Computed values

LiSrSCl (P4/mmm) by DFT-r2SCAN → calculated energy band gap 3.5 eV
TiMoB2O8 (I-4m2, #119) by DFT-HSE06 → calculated energy band gap 2.9 eV
cesium selenocyanate (Pnma, #62) by DFT-HSE06 → calculated energy band gap 4.9 eV
Y8Ru4N3 (P4/mmm) by r2SCAN+rVV10 → calculated energy band gap 0.0 eV
Ge2As2Te5 (P-3m1) by GW (G0W0@r2SCAN) → calculated energy band gap 0.5 eV
Cs2Te5 (C2/m, #12), start: r²SCAN by GW (G0W0@r2SCAN) → calculated energy band gap 1.2 eV
LiMnB4 (P6/mmm, #191) by DFT-PBE → calculated energy band gap 0.0 eV
Sr2ScTaO6 (I4/m, #87) by DFT-HSE06 → calculated energy band gap 5.1 eV
LaCrO3 (Pnma) by DFT-HSE06 → calculated energy band gap 4.4 eV [measured: optical gap 3.4 eV (orthorhombic, optical measurement)]
ZnSeS2 (Ama2, #40) by DFT-HSE06 → calculated energy band gap 1.8 eV
KGaSbH (P3m1, #156) by DFT-HSE06 → calculated energy band gap 1.5 eV
ordered K0.5Li1.5Bi (P63/mmc, #194) by DFT-HSE06 → calculated energy band gap 0.0 eV
beta-antimony tetroxide by DFT-HSE06 → calculated energy band gap 3.6 eV [measured: SbO2 (Pna21): band gap 3.26 eV (powder, UV-vis absorption at room temperature)]
K3Nb3MoO12 (R3m, #160) by DFT-r2SCAN → calculated energy band gap 2.4 eV
K2HgSn (Cmcm) by r2SCAN+rVV10 → calculated energy band gap 0.1 eV
NaNbN2 (R-3m) by DFT-HSE06 → calculated energy band gap 1.9 eV
LiLuPd2 (Fm-3m, #225) by DFT-PBEsol → calculated energy band gap 0.0 eV
PtHf2Se4S2 (P3m1, #156) by DFT-HSE06 → calculated energy band gap 1.0 eV
(NO)(BrF6) (R3) by r2SCAN+D4 → calculated energy band gap 2.3 eV
CsPt4P2 (Cmmm, #65) by DFT-r2SCAN → calculated energy band gap 0.0 eV
Na2PtS2 (C2/m, #12) by DFT-HSE06 → calculated energy band gap 2.0 eV
Li2GeO3 (Cmc21) by DFT-HSE06 → calculated energy band gap 5.7 eV [measured: optical gap 6.0 eV]
NaAsSe2 (Cc) by DFT-r2SCAN → calculated energy band gap 1.4 eV [measured: NaAsSe2 (gamma, monoclinic Pc): band gap 1.87 eV (powder, 300 K, diffuse reflectance)]
Hg3TaOF5 (P1, #1) by DFT-HSE06 → calculated energy band gap 2.7 eV
Y3ONSe2 (C2/m, #12) by DFT-r2SCAN → calculated energy band gap 2.5 eV
Ti2NiB2H (Cmmm) by DFT-PBE → calculated energy band gap 0.0 eV
ZnP5S3 (P-1, #2) by DFT-HSE06 → calculated energy band gap 1.6 eV
BaHI (P4/nmm) by DD-r2SCANH with spin-orbit coupling → calculated energy band gap 4.3 eV
CdSn2Br6 (C2/m) by DFT-HSE06 → calculated energy band gap 3.2 eV
LiMgI3 (R3, #146) by r2SCAN+rVV10 → calculated energy band gap 4.3 eV
BaAl4 (I4/mmm) by DFT-PBEsol → calculated energy band gap 0.0 eV
BaSrCd (I4mm, #107) by DFT-r2SCAN → calculated energy band gap 0.0 eV